Q: What does GGA-PBEsol give for HfSiO4 (space group P2) (remark: doubtful)?
A: The reciprocal of the direction-averaged inverse hole effective mass is 2.984 m_e.

Q: What does PET-OMat-S (machine-learned potential) give for Sn2CGe (space group Cm)?
A: The B_0 is 66 GPa.

Q: What does r²SCAN+D3(BJ) give for InGa3Te4 (space group P3m1) (+1.6% biaxial strain in the (0001) plane)?
A: The theoretical minimum direct band gap is 0.281 eV.

Q: What does HSE06@PBE give for Al2PAs (space group R3m) (+1% biaxial strain in the (0001) plane)?
A: The theoretical E_g is 2.13 eV.

Task: estimate the LDA result for SnSiO4 (space group C2221) (+0.8% uniaxial strain along [100]).
Answer: theoretical minimum direct band gap 2.785 eV

Q: What does r²SCAN give for TaNb3As2P2 (space group Pmm2) (-1.2% uniaxial strain along [001])?
A: The cell parameter a is 3.384 angstrom, the unit-cell parameter b is 3.423 angstrom, the c lattice constant is 11.47 angstrom, the volumetric mass density is 8.395 g/cc, the average nearest-neighbour interatomic distance is 2.554 angstrom and the minimum distance from Ta to its nearest neighbors is 2.518 angstrom.

Q: What does GGA-PBE give for Sc6YN7 (space group R-3m)?
A: The ΔE_f is -1.87 eV per atom.

Task: estimate the LDA result for anti-Ruddlesden-Popper Ca4Sb2O (space group I4/mmm).
Answer: wavenumber of the lowest-lying optical phonon at the Brillouin zone centre (negative if imaginary) 82.09 cm^-1

Q: What does PET-MAD-S 1.6 (machine-learned potential) give for Ta2O5 (space group Pmmn) (+2.25% biaxial strain in the (001) plane, other dimensions held)?
A: The strain energy is 21.48 meV/atom and the direction-averaged in-plane stress σ_ip (positive for tension) is 10.60 GPa.

Q: What does r²SCAN give for GeSi3 (space group Pmc21) (remark: without LO-TO splitting)?
A: The top zone-centre optical mode is 496 cm^-1.
In experiments on Si0.75Ge0.25 (diamond-type random alloy, Fd-3m), the highest zone-centre phonon is 502 cm⁻¹ (film, 300 K, Raman scattering).

Task: estimate the SevenNet-l3i5 (machine-learned potential) result for GeSi5N8 (space group I-4) (-1.5% uniaxial strain along [110]).
Answer: volume per atom 10.0 Å³/atom

Task: estimate the MACE-MPA-0+D3(BJ) (machine-learned potential) result for W2Mo2S7Se (space group Cm).
Answer: isotropic shear modulus μ (Hill approximation) 45.79 GPa and polycrystalline Young's modulus (Hill) 113.0 GPa

Q: What does r²SCAN give for a 2D sheet of InGaSe2 (-1.5% biaxial strain in its plane)?
A: The reciprocal of the direction-averaged inverse hole effective mass is 0.339 m_e, the strain energy is 4.308 meV/atom and the mean in-plane stress (σ_xx + σ_yy)/2 (negative in compression) is -1.338 N/m.

Q: What does SevenNet-l3i5 (machine-learned potential) give for InGa3Al2N6 (space group Pm) (+1% uniaxial strain along [010])?
A: The strain energy is 0.887 meV/atom and the uniaxial stress (tension positive) is 2.301 GPa.

Q: What does PET-OMAD-S (machine-learned potential) give for MoWO5 (space group I4mm) (remark: without LO-TO splitting)?
A: The top zone-centre optical mode is 934 cm^-1.

Q: What does r²SCAN give for RbZnF3 (space group Pm-3m) (on the lattice of RbCdF3)?
A: The wavenumber of the lowest-lying optical phonon at the Brillouin zone centre (negative if imaginary) is -108.2 cm^-1, the average high-frequency dielectric constant is 2.309, the isotropically averaged refractive index n(λ → ∞) is 1.520 and the Δn (n_e − n_o) is 0.000.

Q: What does PET-OMat-S (machine-learned potential) give for GeSi3O8 (space group C2/m) (+0.5% biaxial strain in the (001) plane)?
A: The volume per atom is 8.5 Å³/atom.

Task: estimate the LDA result for Rb2Cs2PBr (space group R-3m) (on the lattice of Rb2Cs2PCl).
Answer: isotropic shear modulus μ (Hill approximation) 4.81 GPa, polycrystalline Young's modulus (Hill) 13.14 GPa, elastic modulus C11 28.39 GPa, elastic modulus C12 14.76 GPa and elastic modulus C13 13.27 GPa

Q: What does GGA-PBEsol give for SiGe (space group R-3m)?
A: The wavenumber of the lowest-lying optical phonon at the Brillouin zone centre (negative if imaginary) is 75.42 cm^-1.

Task: estimate the r²SCAN result for BiSb (space group P4/mmm) (started as P4/mmm) (remark: doubtful).
Answer: average Fermi velocity 13.27 10⁵ m/s

Q: What does RPBE give for Y2Zr2O7 pyrochlore?
A: The theoretical minimum direct band gap is 2.922 eV.

Q: What does LDA give for TaMoPt2Se8 (space group P-6m2) (-1.6% uniaxial strain along [1-100])?
A: The DOS near E_F (about ±0.4 eV) is 0.535 states/eV per atom.

Q: What does SCAN give for BaCuBi (space group P63/mmc) (at 1 GPa)?
A: The DOS near E_F (about ±0.2 eV) is 0.092 states/eV per atom.

Q: What does GGA-PBE give for HfZrO4 (space group P-4m2) (+1.5% biaxial strain in the (001) plane, other dimensions held) (remark: without LO-TO splitting)?
A: The top zone-centre optical mode is 618 cm^-1.

Task: estimate the GGA-PBEsol result for KLuS2 (space group R-3m) (-3% biaxial strain in the (10-10) plane).
Answer: total (electronic + ionic) dielectric constant 11.6

Q: What does GW (G₀W₀@PBE) give for LiInO2 (space group P-6m2)?
A: The theoretical minimum direct band gap is 1.865 eV.

Q: What does LDA give for Ge4SSe3 (space group Pm) (+0.5% uniaxial strain along [001]) (remark: doubtful)?
A: The reciprocal of the direction-averaged inverse hole effective mass is 0.548 m_e.

Task: estimate the GGA-PBEsol result for AlNbO4 (space group P-4m2) (at 20 GPa).
Answer: cell parameter a 3.309 angstrom, c lattice constant 4.911 angstrom, volumetric mass density 5.680 g/cc, average nearest-neighbour interatomic distance 1.877 angstrom, minimum distance from Nb to its nearest neighbors 1.884 angstrom and maximum first-shell bond length around niobium 1.884 angstrom

Task: estimate the revTPSS result for BAs (space group Fm-3m).
Answer: DOS near E_F (about ±0.2 eV) 0.380 states/eV per atom, average Fermi velocity 12.69 10⁵ m/s and total energy per atom referenced to the zinc-blende (B3) structure 808.4 meV/atom

Task: estimate the GGA-PBEsol result for GeSi2N4 (space group Pm).
Answer: cell parameter a 7.758 angstrom, unit-cell parameter b 2.967 angstrom, c lattice constant 7.766 angstrom, volumetric mass density 3.957 g/cc, average nearest-neighbour interatomic distance 1.754 angstrom and β angle of the conventional unit cell 119.8 °

Task: estimate the GGA-PBE result for Mn2SeTe (space group P2/m).
Answer: theoretical E_g 0.16 eV
As measured, Mn2SeTe (alloy, P63mc) has a band gap of 2.7 eV (film, UV-visible optical transmission).

Task: estimate the GGA-PBE result for HfZr3O8 (space group Immm).
Answer: theoretical minimum direct band gap 3.612 eV